## tetragonal Mn₂PdZn (P4/mmm, tetragonal), under biaxial strain of +2.4% in the (001) plane
GGA-PBE results
remark: not the ground state
lattice constant a: 3.196 Å
lattice constant c: 5.837 Å
density: 7.843 g/cm³
mean distance to the nearest neighbour: 2.684 Å
shortest distance from Pd to its first shell of neighbours: 2.704 Å
longest distance from Pd to its first shell of neighbours: 3.196 Å

## cubic HgTe (F4̄3m, cubic)
r²SCAN results
lattice constant a: 6.578 Å
density: 7.658 g/cm³
mean distance to the nearest neighbour: 2.848 Å
measured: a = 6.46 Å (zincblende, ambient conditions), density = 8.17 g/cm³

## scheelite SrWO₄, +2.4% [001] uniaxial strain
GGA-PBEsol results
lattice constant a: 5.389 Å
lattice constant c: 12.13 Å
density: 6.327 g/cm³
mean distance to the nearest neighbour: 1.930 Å
shortest distance from W to its first shell of neighbours: 1.798 Å
longest distance from W to its first shell of neighbours: 1.798 Å
measured: unstrained SrWO4 (I41/a): a = 5.408 Å (X-ray powder diffraction); unstrained SrWO4 (scheelite, I41/a): density = 6.354 g/cm³

## rhombohedral Sn₃Si₄C₃Ge₄ (R3m, rhombohedral), at a pressure of 2 GPa
r2SCAN+rVV10 results
lattice constant a: 3.265 Å
lattice constant c: 80.69 Å
density: 5.317 g/cm³
mean distance to the nearest neighbour: 2.199 Å
shortest distance from Ge to its first shell of neighbours: 2.324 Å
longest distance from Ge to its first shell of neighbours: 2.679 Å

## rhombohedral TiSn₃S₈ (R3̄m, rhombohedral)
r²SCAN results
lattice constant a: 7.371 Å
lattice constant c: 17.49 Å
density: 3.998 g/cm³
mean distance to the nearest neighbour: 2.511 Å
shortest distance from Sn to its first shell of neighbours: 2.570 Å
longest distance from Sn to its first shell of neighbours: 2.571 Å

## trigonal TiSi₃C₄ (P3m1, trigonal), at a pressure of 3 GPa
GGA-PBEsol results
lattice constant a: 3.105 Å
lattice constant c: 20.64 Å
density: 3.472 g/cm³
mean distance to the nearest neighbour: 1.899 Å
shortest distance from Ti to its first shell of neighbours: 1.954 Å
longest distance from Ti to its first shell of neighbours: 2.062 Å

## trigonal LaCuCr₃O₈ (P3m1, trigonal)
PBE+U results
lattice constant a: 5.993 Å
lattice constant c: 5.255 Å

## Ga6SbBi5 (Pmm2), +0.8% uniaxial strain along [100]
r²SCAN results
lattice constant a: 4.503 Å
lattice constant b: 13.45 Å
lattice constant c: 6.264 Å
density: 6.939 g/cm³
mean distance to the nearest neighbour: 2.724 Å
shortest distance from Bi to its first shell of neighbours: 2.743 Å